We ran DFT-PBE on I substituting for Te in a sheet of HfSeTe (14.3% I) (remark: doubtful) and found that its net spin magnetization integrated over the cell is 0.000 μB and its largest atomic spin magnetic moment is 0.000 μB. When a nanosheet of Hf3S5Te in Cm (N = 2 layers) is calculated with PBE+D3(BJ) (remark: doubtful), the near-Fermi-level density of states (DOS, window half-width ≈ 0.2 eV) is 0.108 states/eV per atom. We ran DFT-PBEsol on the (001) SrPtIn2 surface in Cmcm (15.7 Å thick layer) and found that its WF is 3.96 eV. We ran HSE06@PBE on a sheet of W2SSe3 in C2/m (2 layers) and found that its E_vac − E_CBM is 3.22 eV. We ran optB86b-vdW on the (11-20) CaBe2As2 surface in P-3m1 (7.6 Å thick layer) and found that its valence band maximum below the vacuum level is 4.23 eV. We ran DFT-PBEsol on the Ti_Zr defect in B1 ZrN (1 out of 16) and found that its near-Fermi-level density of states (DOS, window half-width ≈ 0.4 eV) is 0.321 states/eV per atom. When the Bi_Te defect in 1T-TiTe2 (25% Bi doping, -1.6% biaxial strain in the (0001) plane) is calculated with r2SCAN+rVV10, the near-Fermi-level density of states (DOS, window half-width ≈ 0.4 eV) is 0.484 states/eV per atom. We ran DFT-PBEsol on CuInS2 in P6_3/mmc and found that its lattice parameter a is 3.859 Å and its cell parameter along the c axis is 13.93 Å. We ran optB88-vdW on CdAsSe3 in R-3 and found that its single-crystal elastic constant C44 is 11.84 GPa, its maximum zone-centre vibrational frequency of the computational cell is 267.4 cm⁻¹ and its Voigt-Reuss-Hill Poisson ratio ν_VRH is 0.292. When the v_Se[0] defect (site 2 of 3) in TaMoSSe3 in P3m1 (24-atom supercell, elemental reference states) is calculated with PBE+D3(BJ), the formation energy is 2.57 eV. We ran DFT (LDA) on a sheet of WSSe in R3m (2 layers) (remark: doubtful) and found that its valence band maximum below the vacuum level is 5.86 eV. We ran SevenNet-l3i5 (machine-learned potential) on Ce2RuFeSi2 in P-4m2 and found that its cell volume per atom is 19.0 Å3/atom. As measured, CuInSe2 (I-42d) has an ionisation energy of 5.65 eV (single crystal, (011) face, photoelectron spectroscopy). We ran DFT-r2SCAN on the (110) surface of chalcopyrite CuInSe2 in I-42d (4.1 Å film) and found that its valence band maximum below the vacuum level is 5.50 eV. We ran DFT-PBEsol on wurtz-stannite Li2CdGeO4 and found that its heat of formation is -1.81 eV atom⁻¹. When the (100) AlB2N3 surface in I-4m2 (8.1 Å thick layer) is calculated with WC (remark: doubtful: it includes the strain energy of another functional's geometry), the E_surf is 2.49 J/m2. When TiSi3C4 in P-43m is calculated with DFT-PBEsol, the cell volume per atom is 11.0 Å3/atom. We ran HSE06@PBE on Na3YCl6 in R-3 and found that its computed band-gap energy is 7.00 eV. When CoNiSi4 in Pmmn is calculated with DFT-PBE, the lattice parameter a is 3.802 Å, the unit-cell edge length b is 5.388 Å, the cell parameter along the c axis is 7.616 Å, the ρ is 4.895 g/cm3, the average nearest-neighbor distance is 2.312 Å and the mean interatomic distance between nickel and its 8 nearest neighbouring atoms is 2.343 Å. When the (001) Ni surface (5.2 Å thick layer) is calculated with revPBE, the magnetic moment per atom is 0.72 Bohr magnetons per atom. When the As_S defect (next to 3 Ti) in SnTiS4 in P-3m1 (x_As = 6.25%) is calculated with MS2 (remark: doubtful: the moment doesn't fit the electron count, so bands are partly filled on this k-mesh), the computed E_LUMO − E_HOMO is 0.000 eV. Measurements on bulk GaN (2H, P63mc) find a band gap of 3.4 eV. When the (10-10) GaN surface (11.2 Å thick layer) is calculated with DFT-PBE, the computed band-gap energy is 1.47 eV. We ran DFT-HSE06 on the (110) surface of LiH in Fm-3m (14.1 Å film) and found that its computed band-gap energy is 4.01 eV. When a nanosheet of 1T-HfS2 (number of layers: 1) is calculated with rev-vdW-DF2, the energy of cleavage is 0.42 J/m2. We ran DFT-PBE on the (110) EuSrO2 surface in P4/mmm (10.3 Å thick layer) and found that its WF is 2.09 eV.